Simulation summary

Ba2SnTeS6 (Pmn2_1)
functional: M05-2X
theoretical direct gap E_g,dir: 3.474 eV

BaSrScSbO6 (R3)
functional: DD-r²SCANH
theoretical direct gap E_g,dir: 6.580 eV

ZrS3 (P2_1/m), under +2.25% shear between [001] and [010]
functional: HSE06+D3
theoretical direct gap E_g,dir: 2.035 eV
orientationally averaged effective hole mass (harmonic average): 0.714 m₀
strain-induced change in total energy: 0.349 meV/atom
shearing stress: 0.231 GPa
measured: unstrained ZrS3 (P21/m): hole mass = 0.87 m_e (along b, nano-ARPES); unstrained ZrS3 (ZrSe3 type, P21/m): smallest direct gap = 2.57 eV (single crystal, E perpendicular to b, optical absorption)

Al7PSb6 (I-4m2), +0.5% uniaxial strain along [100]
functional: HSE06 hybrid DFT
theoretical direct gap E_g,dir: 1.420 eV
strain-induced change in total energy: 0.189 meV/atom
stress along the uniaxial loading direction (positive for tension): 0.454 GPa

GaInCr2O8 (P-3m1)
functional: DSH
theoretical direct gap E_g,dir: 2.625 eV

Na2AgAsSeS3 (Cm)
functional: HSE06 hybrid DFT
theoretical direct gap E_g,dir: 1.804 eV
median ħω of optical transitions: 5.577 eV

Cd2ZnS2Te (P3m1), uniaxially strained by -0.75% along [1-100]
functional: r2SCAN meta-GGA
remark: doubtful: the gap is so narrow that the bands may be crossed or inverted
theoretical direct gap E_g,dir: 0.032 eV

Ba2LuBiO6 (R-3)
functional: sX-LDA
theoretical direct gap E_g,dir: 3.542 eV

Ca2CdPBi (Cmc2_1), uniaxially strained by -0.75% along [100]
functional: evGW@r²SCAN
theoretical direct gap E_g,dir: 1.195 eV

Cu4Ge2TeSSe4 (Cm), -3% biaxial strain in the (010) plane
functional: HSE12
theoretical direct gap E_g,dir: 1.343 eV

AlSbSe (P2_1/m), in the unit cell of AlBiSe
functional: r²SCAN+rVV10
theoretical direct gap E_g,dir: 1.776 eV

beta-acetonitrile (C2H3N) (Cmc21), at 1 GPa
functional: r²SCAN+D3(BJ)
theoretical direct gap E_g,dir: 6.901 eV

Ba3ZnSe4 (R-3c)
functional: GW (G0W0@HSE06)
theoretical direct gap E_g,dir: 3.169 eV
median ħω of optical transitions: 6.965 eV

YSb2O4Cl (P4/mmm)
functional: HSE06 hybrid DFT
theoretical direct gap E_g,dir: 2.366 eV

C8H9NSe (P-1), +0.75% biaxial strain in the (001) plane
functional: rVV10
theoretical direct gap E_g,dir: 1.927 eV

CaC2 (I4/mmm)
functional: PBEsol+D3(BJ)
theoretical direct gap E_g,dir: 2.053 eV